Computed values

1. hafnium cobalt germanide HfCoGe (Pnma), -2.4% biaxial strain in the (001) plane: GGA-PBEsol mean atomic volume 14.3 Å^3/atom
2. sodium bismuth titanium oxide NaBiTi2O6 (C2/m): AM05 mean atomic volume 15.4 Å^3/atom
3. intermetallic Ni2Al3 (I4/mmm): MACE-MPA-0 (machine-learned potential) mean atomic volume 12.7 Å^3/atom
4. MgHgGe2P4 (I-4): HSE mean atomic volume 22.1 Å^3/atom
5. C10H4N4S4 (P21/c): DFT-LDA mean atomic volume 11.4 Å^3/atom; vs observed: volume = 13.06 Å³/atom (291 K, diffraction)
6. LiNO3 (R-3c), +1.5% uniaxial strain along [1-100]: SevenNet-0+D3(BJ) (machine-learned potential) mean atomic volume 9.7 Å^3/atom
7. TaSn3S3Se5 (Pm): rev-vdW-DF2 mean atomic volume 25.0 Å^3/atom
8. intermetallic IrNi5CuAu (Immm): GGA-PBEsol mean atomic volume 11.9 Å^3/atom
9. ytterbium palladium arsenide YbPdAs (P-62m): GGA-PBEsol (remark: doubtful: the pseudopotential, basis or grid may have caused an error) mean atomic volume 18.3 Å^3/atom
10. Mg2IrCuO6 (R3): GGA-PBEsol mean atomic volume 10.2 Å^3/atom
11. hcp Cr: r2SCAN+rVV10 mean atomic volume 11.5 Å^3/atom; vs observed: Cr (Im-3m): volume = 11.99 Å³/atom (diffraction)
12. Co4PtNi (P-6m2): HSEsol mean atomic volume 12.2 Å^3/atom
13. intermetallic CaScIrPt (Amm2): GGA-PBEsol mean atomic volume 18.9 Å^3/atom
14. Cd2OTe (I-42d), -0.75% biaxial strain in the (100) plane: r²SCAN mean atomic volume 23.9 Å^3/atom
15. Sn7S6Se (R-3), +2.25% biaxial strain in the (11-20) plane: GGA-PBEsol mean atomic volume 24.6 Å^3/atom
16. BaMgAg2As2O8 (P-3): SevenNet-0 (machine-learned potential) mean atomic volume 14.3 Å^3/atom
17. Sr2MoO5 (I4mm): r²SCAN mean atomic volume 16.3 Å^3/atom
18. rubidium strontium antimonide RbSrSb (P63/mmc): PBEsol+D3 mean atomic volume 34.7 Å^3/atom
19. Mg2AlSi2 (Immm), +1.6% uniaxial strain along [010]: DFT-LDA mean atomic volume 18.0 Å^3/atom
20. Cs3NbO4 (Imm2): HSE mean atomic volume 26.9 Å^3/atom
21. Mg3Nb6O11 (P-3m1), +0.75% biaxial strain in the (10-10) plane: r²SCAN mean atomic volume 11.9 Å^3/atom; vs observed: unstrained Mg3Nb6O11 (P-3m1): volume = 11.80 Å³/atom (diffraction)
22. intermetallic Co4Zn3Sn (I4/mmm): r²SCAN mean atomic volume 12.2 Å^3/atom
23. UCo2Si2 (P4/nmm): GGA-PBEsol mean atomic volume 13.8 Å^3/atom
24. intermetallic Pt4Cu3Al (I4/mmm), +1% biaxial strain in the (001) plane: r²SCAN mean atomic volume 13.7 Å^3/atom
25. Y4GeBiSe2 (P2/m): PET-OMAD-S (machine-learned potential) mean atomic volume 25.3 Å^3/atom
26. ScB4P5 (I-4): GGA-PBEsol mean atomic volume 13.6 Å^3/atom
27. Ba5Mg (C2/m): HSE mean atomic volume 59.1 Å^3/atom
28. intermetallic Ta4IrCu3 (Pmmm): HSE mean atomic volume 15.1 Å^3/atom
29. intermetallic Al2Ni (I4/mcm): EAM (force field) mean atomic volume 15.6 Å^3/atom
30. intermetallic Au8InSn2 (C2/m), -2.25% biaxial strain in the (001) plane: GGA-PBEsol mean atomic volume 18.6 Å^3/atom
31. urea (CH4N2O), at 2 GPa: rVV10 mean atomic volume 8.2 Å^3/atom; vs observed: CH4N2O (P-421m) at ambient pressure: volume = 9.44 Å³/atom (diffraction)
32. silver zinc chloride Ag2ZnCl4 (Ama2): GGA-PBEsol mean atomic volume 26.1 Å^3/atom